DFT results

double perovskite Ba$_2$CuO$_6$W by vdW-DF-cx (remark: doubtful: it relaxed to a cell whose proportions differ from the given one's by over 8%) → N(E) within ~0.4 eV of E$_F$ 0.309 states/eV per atom, largest on-site spin moment 0.000 μB
orthorhombic IInO$_3$Sn (No. 47) by GGA-PBEsol → lattice parameter along the a axis 3.732 angstrom, lattice parameter b 4.131 angstrom, cell length c 6.613 angstrom, volumetric mass density 6.653 g/cm3, mean nearest-neighbour distance 2.169 angstrom, average distance from I to its 4 nearest neighbors 2.784 angstrom
LiPd2Cu (Fm-3m), (110) surface, 4.2 Å film by GGA-PBEsol → work function 4.26 eV
InGaN2 (R3m) by r²SCAN → calculated widest gap in the density of states around E$_F$ 0.543 eV, calculated energy gap between occupied and unoccupied states 0.543 eV; vs lab value: In0.5Ga0.5N (alloy, wurtzite, P63mc): band gap 1.75 eV (film, 295 K, optical absorption)
H2CdO2 (P-3m1), sheet, 3 layers by PBE+D3(BJ) → E$_{vac}$ − E$_{CBM}$ 2.46 eV
tetragonal Pb$_3$S$_2$Se(110) (No. 139), 6.0 Å slab by GGA-PBEsol → calculated E$_g$ (direct) 1.353 eV
InGa3Sb4 (P-43m) by GGA-PBE → bulk modulus 42 GPa
CaLaAlO4 (I4mm), (100) surface, 7.4 Å film by r²SCAN → valence band maximum below the vacuum level 4.95 eV
tetragonal CoSi$_2$TiZr(100) (No. 119), 7.6 Å slab by GGA-PBE → N(E) within ~0.2 eV of E$_F$ 0.736 states/eV per atom, spin polarization near E$_F$ -13.72 %, largest on-site spin moment 0.496 μB
HfSeSn$_2$Te$_5$, atomically thin sheet by GGA-PBEsol → ΔE$_f$ -0.31 eV/atom
tetragonal Al$_2$CoMn$_2$NiSi$_2$ (No. 115) by revPBE → N(E) within ~0.4 eV of E$_F$ 0.441 states/eV per atom
orthorhombic IrMoO$_5$ (No. 38) by GGA-PBEsol → lattice parameter along the a axis 3.748 angstrom, lattice parameter b 3.900 angstrom, cell length c 12.32 angstrom, volumetric mass density 6.792 g/cm3, mean nearest-neighbour distance 1.880 angstrom, minimum nearest-neighbour distance 1.776 angstrom
Na2SeO4 (Fddd), neutral Na-on-Se antisite, 28-atom cell, from the pure elements by LDA (remark: doubtful: it includes the strain energy of another functional's geometry) → ΔE$_f$ 10.39 eV
TaMoN (P4/nmm), (100) surface, 4.6 Å film by GGA-PBEsol → work function 4.22 eV
Al$_2$As$_3$Ga, slab cut parallel to the (010) plane, ~12 Å slab cut parallel to {110} of the cubic parent structure, with P occupying the outermost As sites by MS2 → valence band maximum below the vacuum level 5.47 eV
Pt$_3$Zn, slab cut parallel to the (111) plane, ~9 Å thick, outermost Zn replaced by Li by GGA-PBE → N(E) within ~0.2 eV of E$_F$ 0.963 states/eV per atom
SnSi4C5 (I-4m2), P substituting for C (site 1 of 3), 1 in 25 by GGA-PBE (remark: doubtful) → energy of substitution 1.49 eV
monoclinic CuGaSSe(010) (No. 9), 11.5 Å slab by GGA-PBE (remark: doubtful: it includes the strain energy of another functional's geometry) → surface energy γ 0.33 J m⁻²
tetragonal Si$_2$Sn(101) (No. 141), 4.0-Å-thick slab passivated with hydrogen by PBE0 → calculated E$_g$ (direct) 2.774 eV
monoclinic MoSeTe (No. 8), atomically thin sheet, 2L by HSE06 → calculated band gap 1.17 eV
SrTe, slab cut parallel to the (001) plane, ~13 Å thick, outermost Sr replaced by Ca by r²SCAN → E$_{vac}$ − E$_{CBM}$ 2.85 eV
tetragonal Co$_2$Fe$_3$Ni (No. 123) by LDA (VWN) → net spin moment 2.05 μ_B/atom
Ge, neutral monovacancy (V$_{\mathrm{Ge}}$), 32-atom cell, chemical potentials of the pure elements by GGA-PBE (remark: doubtful) → ΔE$_f$ 2.59 eV; vs lab value: Ge (Fd-3m): vacancy formation energy 2 eV (quenching)
tetragonal Au$_3$Pt$_5$ (No. 139) by EAM (force field) → bulk modulus 143 GPa
monoclinic ordered In$_{0.75}$Ga$_{0.25}$S (No. 8), atomically thin sheet, 1 monolayer by SCAN (remark: doubtful) → valence band maximum below the vacuum level 6.71 eV
Li4MgHg2Ge (R3m), neutral Li vacancy (next to 3 Ge, 4 Hg, 4 Li and 3 Mg), 32-atom cell by vdW-DF → N(E) within ~0.4 eV of E$_F$ 0.255 states/eV per atom
monoclinic AsSSe$_2$Tl$_3$ (No. 8) by GW (G0W0@PBE) → calculated band gap 1.47 eV
SnBiSbTe4 (R3m) by rev-vdW-DF2 → V/N 33.4 A^3/atom
tetragonal CdLi (No. 123) by GGA-PBE → bulk modulus 31 GPa
tetragonal ordered W$_{0.2}$Mo$_{0.8}$(110) (No. 87), 4.9 Å slab by r²SCAN → N(E) within ~0.2 eV of E$_F$ 0.938 states/eV per atom
monoclinic AgAu$_2$Pd (No. 10) by revPBE (remark: doubtful: it includes the strain energy of another functional's geometry) → ΔE$_f$ 0.00 eV/atom
orthorhombic As$_2$Ga$_3$InN$_2$ (No. 42) by GGA-PBEsol → calculated band gap 0.00 eV